MACE-MPA-0 (machine-learned potential) predicts that Cd4AgRh [I4/mmm] has an enthalpy of formation of -0.10 eV/atom.
BLYP predicts that Al3Ag2Co [P3m1] (moments aligned ferromagnetically) has a magnetic moment per atom of 0.17 μB/atom.
MACE-MPA-0 (machine-learned potential) predicts that CuGaTi2Se6 [P4/mmm] has a wavenumber of the lowest-lying optical phonon at the Brillouin zone centre (negative if imaginary) of -107.8 cm^-1.
PET-OMat-S (machine-learned potential) predicts that InFeMo [I4mm] has a wavenumber of the lowest-lying optical phonon at the Brillouin zone centre (negative if imaginary) of 115.3 cm^-1.
PET-OMAD-S (machine-learned potential) gives AgLiB2Si2 [P-3m1] an average volume per atom of 13.2 Å³/atom.
LDA gives InAlN2 [P3m1] (+2% uniaxial strain along [0001]) (remark: without LO-TO splitting) a highest-frequency Γ mode without LO–TO splitting of 699 cm^-1.
PBE predicts that HfSi3C2Ge2 [P3m1] (at 16 GPa) has a density of states within about 0.2 eV of the Fermi energy of 0.247 states/eV per atom.
WC+SOC gives a sheet of TiS2 (on the lattice of SnS2) a CBM effective mass of 0.24 m_0.
r²SCAN predicts that a 2D form of IrBr3 has a conduction band minimum below the vacuum level of 3.92 eV.
PBEsol predicts that Sr4AuInN2 [Amm2] (+1.2% uniaxial strain along [100]) (remark: doubtful) has a density of states within about 0.2 eV of the Fermi energy of 0.265 states/eV per atom.
When ZnS (P63mc) is measured, the volume is 19.81 Å³/atom (diffraction). PBEsol predicts that hexagonal ZnS (starting from the wurtzite structure) has an average volume per atom of 19.2 Å³/atom.
GFN1-xTB (tight binding) predicts that GeSi5C6 [P31m] (at the lattice parameters of SnSi5C6) has a wavenumber of the lowest-lying optical phonon at the Brillouin zone centre (negative if imaginary) of 199.4 cm^-1.
PBE+D3(BJ) gives V2WMoS8 [P-6m2] an a of 3.146 Å, a lattice parameter c of 23.67 Å, a calculated density of 5.223 g cm⁻³, a mean nearest-neighbor separation of 2.371 Å, a minimum distance from S to its nearest neighbors of 2.342 Å and a longest S bond length in the first coordination shell of 2.404 Å.
GFN1-xTB (tight binding) gives Si5Ge3Sn2 [R3m] (+1.5% biaxial strain parallel to (0001)) an average volume per atom of 25.1 Å³/atom.
SevenNet-l3i5 (machine-learned potential) predicts that Mo5Ta [P2/m] (+1.5% uniaxial strain parallel to [010]) has an average volume per atom of 16.3 Å³/atom.
r2SCAN+SOC predicts that SnHfO4 [P-4m2] has an average volume per atom of 11.3 Å³/atom.
PBE gives Zn3S2Te [I-4m2] a calculated density of 4.657 g cm⁻³, a mean nearest-neighbor separation of 2.432 Å, an a of 4.038 Å, a lattice parameter c of 16.96 Å and a mean Zn-site bond distance (CN = 4) of 2.469 Å.
PBE gives GaFe6Sb [P-6m2] (moments aligned ferromagnetically) a calculated band gap of 0.00 eV.
In the lab, In3PAs2 (alloy, F-43m) shows a band gap of 0.7 eV (0 K, transmission edge and photoluminescence). HSEsol gives In3PAs2 [P3m1] a calculated band gap of 0.58 eV.
PBE+D3(BJ) predicts that VCrS4 [P2/m] has a minimum distance from V to its nearest neighbors of 2.322 Å and a longest V bond length in the first coordination shell of 2.333 Å.
HSE06 predicts that MgCdPb2O4 [P4mm] has a calculated lowest direct bandgap of 2.611 eV.
PBEsol predicts that a 2D form of GeSe has an ionization potential (IP) of 4.28 eV.
PET-MAD-S 1.6 (machine-learned potential) gives BiLiTe2 [R3m] an enthalpy of formation of -0.45 eV/atom.
GFN1-xTB (tight binding) gives α-Si3N4 [P31c] (-2% uniaxial strain parallel to [1-100]) (remark: doubtful: it includes the strain energy of another functional's geometry) an elastic strain energy of 15.15 meV/atom.
HSE06@PBE gives Sn2ZrSr3O9 [Cmmm] a calculated band gap of 3.97 eV.
PBEsol gives ZnMg2O3 [P-3m1] (+3% strain along [0001], no Poisson relaxation) a hole conductivity effective mass (directional harmonic mean) of 1.059 m_0.
PBE+U gives NiSc3O6 [Cmc2_1] an average volume per atom of 11.3 Å³/atom.
LAK gives C3Si [P3m1] a calculated band gap of 1.69 eV.
PBE+D3(BJ) predicts that WMoS4 [R3m] (+2% biaxial strain in the (0001) plane) has an average volume per atom of 17.8 Å³/atom.
PBEsol gives NbYBe2Si2 [P-3m1] an a of 3.723 Å, a lattice parameter c of 7.317 Å, a calculated density of 4.840 g cm⁻³, a mean nearest-neighbor separation of 2.365 Å, a minimum distance from Y to its nearest neighbors of 2.908 Å and a longest Y bond length in the first coordination shell of 2.988 Å.
Experiment gives MoC (P-6m2) a density of 8.774 g/cm³ (WC type, 298 K, theoretical, from lattice constants) and a = 2.9 Å (γ, hexagonal). PBEsol gives gamma-MoC a calculated density of 8.841 g cm⁻³, a mean nearest-neighbor separation of 2.179 Å, an a of 2.890 Å, a lattice parameter c of 2.805 Å and a mean Mo-site bond distance (CN = 6) of 2.179 Å.
PBEsol predicts that Ti3HfCN3 [R3m] has an average volume per atom of 10.0 Å³/atom.